{"compound": "barium lead chloride (BaPbCl4)", "space_group": "I4_1/amd", "method": "DFT (r2SCAN)", "ion-clamped dielectric constant": 3.47, "lowest zone-center optical phonon frequency [1/cm]": 25, "highest Γ-point phonon frequency including LO–TO splitting [1/cm]": 201, "mean wavenumber of the polar vibrational modes [1/cm]": 33}
{"compound": "lithium vanadium oxide (Li3VO4)", "space_group": "P-43m", "method": "DFT (r2SCAN)", "ion-clamped dielectric constant": 3.05, "lowest zone-center optical phonon frequency [1/cm]": 258, "highest Γ-point phonon frequency including LO–TO splitting [1/cm]": 917}
{"compound": "Sc(CN2)F", "space_group": "Pmmm", "method": "hybrid DFT (HSE06)", "ion-clamped dielectric constant": 3.33, "lowest zone-center optical phonon frequency [1/cm]": 167, "highest Γ-point phonon frequency including LO–TO splitting [1/cm]": 2314}
{"compound": "SrClF", "space_group": "P-62m", "method": "DFT (r2SCAN)", "ion-clamped dielectric constant": 2.79, "wavenumber of the softest optical phonon [1/cm]": -58, "frequency of the highest phonon mode [1/cm]": 295, "measured": "SrClF (P4/nmm): electronic permittivity 2.645 (along c)"}
{"compound": "KHCO3", "space_group": "P1", "method": "DFT (r2SCAN)", "ion-clamped dielectric constant": 2.14, "lowest zone-center optical phonon frequency [1/cm]": 81, "highest Γ-point phonon frequency including LO–TO splitting [1/cm]": 3379, "mean wavenumber of the polar vibrational modes [1/cm]": 128}
{"compound": "NaSrB5O9", "space_group": "P1", "method": "DFT (r2SCAN)", "ion-clamped dielectric constant": 2.30}
{"compound": "elpasolite Cs2LiYBr6", "method": "DFT (r2SCAN)", "ion-clamped dielectric constant": 3.17}
{"compound": "sodium scandium selenide (NaScSe2)", "space_group": "P3m1", "method": "DFT (r2SCAN)", "ion-clamped dielectric constant": 5.69}
{"compound": "cesium niobium molybdenum oxide (CsNbMoO6)", "space_group": "Ima2", "method": "DFT (r2SCAN)", "ion-clamped dielectric constant": 4.71, "lowest zone-center optical phonon frequency [1/cm]": 41, "highest Γ-point phonon frequency including LO–TO splitting [1/cm]": 946, "mean wavenumber of the polar vibrational modes [1/cm]": 93}
{"compound": "B-V2O5", "space_group": "C2/c", "method": "DFT (r2SCAN)", "ion-clamped dielectric constant": 7.94, "wavenumber of the softest optical phonon [1/cm]": 103, "highest Γ-point phonon frequency including LO–TO splitting [1/cm]": 1008, "wavenumber span over which the real part of the dielectric function ε_1 is negative, within 770 to 1250 cm⁻¹ [1/cm]": 0, "measured": "V2O5 (Pmmn): electronic permittivity 4"}
{"compound": "Ti2O3(C4O4)", "space_group": "Cmmm", "method": "DFT (r2SCAN)", "ion-clamped dielectric constant": 4.65}
{"compound": "Cs3AsO4", "space_group": "I-42m", "method": "DFT (r2SCAN)", "ion-clamped dielectric constant": 2.72, "lowest zone-center optical phonon frequency [1/cm]": -38, "highest Γ-point phonon frequency including LO–TO splitting [1/cm]": 807}